How well do first-principles methods describe SmRh (Pm-3m)?

### Volume
| source | value | notes |
|---|---|---|
| DFT (PBEsol) | 19.95 Å³/atom | calculated |
| PET-OMat-S (machine-learned potential) | 21.46 Å³/atom | calculated |
| DFT (PBE) | 21.45 Å³/atom | calculated |
| r2SCAN meta-GGA | 21.07 Å³/atom | calculated |
| OFR2 | 20.55 Å³/atom | calculated |
| HSE06 hybrid DFT | 21.8 Å³/atom | calculated |
| measured | 20.82 Å³/atom | diffraction |
| measured | 20.78 Å³/atom | diffraction |

### Lattice constant a
| source | value | notes |
|---|---|---|
| DFT (PBEsol) | 3.417 Å | calculated |
| measured | 3.464 Å | CsCl type |